Calculated properties

Crystal	Space group	Case	Theory	Remark	Result	observed
PdFe	Pm-3m	on the lattice of CoFe	EAM (force field)	without LO-TO splitting	highest phonon wavenumber at q = 0 (without LO–TO splitting) 313 cm⁻¹	-
BaCaTi2O6	P4mm	-3% biaxial strain in the (001) plane	PBE	-	average electron effective mass 0.79 m_0	-
In2AlGaO6	R3	-3% biaxial strain in the (0001) plane	GW (G₀W₀@PBE)	-	calculated direct gap E_g,dir 3.744 eV	-
Na2VF6	P-31m	-	PBE	-	DOS near E_F (about ±0.2 eV) 0.684 states/eV per atom; DOS spin polarization near E_F 100 %; max. atomic spin moment m_s 0.966 μ_B; relative energy vs. the P-3m1 polymorph -51.90 meV/atom	-
Bi3Sb3Se2STe6	-	sheet, +4.5% uniaxial strain in its plane, at right angles to a shortest lattice vector	HSE06	doubtful	ionisation energy 6.24 eV	-
CuAl3	Pm-3m	-	PBE	doubtful: it includes the strain energy of another functional's geometry	relative energy vs. the P-3m1 polymorph -11.10 meV/atom	-
SnSi2Ge3	I-4m2	+3.6% shear strain between [100] and [001]	PBE	-	average nearest-neighbour interatomic distance 2.471 Å; shortest bond length from Ge to its first coordination sphere 2.437 Å; longest Ge bond length in the first coordination shell 2.646 Å	-
α-tin	Fd-3m	-	PBE+D2	-	energy referenced to the white-tin (A5) structure 172.1 meV/atom	-
SnSSe	P-3m1	-	PBE+D3(BJ)	-	calculated VBM–CBM gap 0.56 eV	SnSSe (alloy, P-3m1): band gap 1.59 eV (nanostructure, diffuse reflectance)
LAO	I4/mcm	+2% uniaxial strain along [001]	PBE	-	mean lateral strain ε_lat -0.554 %	-
HfZrSeS3O2	-	2D form, +1% biaxial strain in its plane	PBE	doubtful	ionisation energy 5.38 eV	-
InSb3Te6	-	2D form	PBE	doubtful	conduction band minimum below the vacuum level 4.80 eV	-
HfSeTe	-	2D form	PBE	-	electron work function 4.87 eV	-
AgCu2Sb	F-43m	at 4 GPa	LDA	-	mean atomic volume 15.1 Å^3/atom	-
Ag3In4	I4/mmm	+1.5% biaxial strain in the (001) plane	LDA	-	DOS near E_F (about ±0.2 eV) 0.335 states/eV per atom; total energy per atom referenced to zero strain 1.890 meV/atom; average in-plane stress (tensile positive) 1.033 GPa	-
praseodymium oxyselenide	P-3m1	-	PBEsol	-	unit-cell edge length a 3.912 Å; lattice constant c 6.928 Å; density 7.106 g cm⁻³; average nearest-neighbour interatomic distance 2.470 Å	a = 4.009, c = 7.031 Å (hexagonal La2O3 type), density 6.65 g/cm³ (hexagonal)
In3Al5Sb8	Cm	+2% biaxial strain in the (010) plane	PBEsol	-	longest Sb bond length in the first coordination shell 2.845 Å; out-of-plane strain ε_⊥ for the (010) orientation -1.228 %	-
Au4VO4	I-42m	-	r2SCAN	doubtful: it includes the strain energy of another functional's geometry	enthalpy of formation -0.82 eV/atom	-
RuCoPtSi6	Imm2	-0.75% biaxial strain in the (100) plane	PBE	-	DOS near E_F (about ±0.2 eV) 0.230 states/eV per atom; total energy per atom referenced to zero strain 1.482 meV/atom; average in-plane stress (tensile positive) -2.013 GPa	-
SnO2	P42/nmc	-	PBEsol	-	mean atomic volume 11.3 Å^3/atom	SnO2 (P42/mnm): volume 11.92 Å³/atom (diffraction)
Ta4NbHfC4	C2/m	-	PET-OMat-S (machine-learned potential)	-	enthalpy of formation -0.71 eV/atom	-
La2FeAlO6	P4/mmm	at 5 GPa	CHGNet 0.3.0 (machine-learned potential)	-	mean atomic volume 11.4 Å^3/atom	-
CuAu-ordered Al0.5Ga0.5As	-	-	HSE06@PBE	-	calculated VBM–CBM gap 1.57 eV	-
ordered PbS0.5Se0.5	R-3m	-	r2SCAN	doubtful: it includes the strain energy of another functional's geometry	enthalpy of formation -0.69 eV/atom	-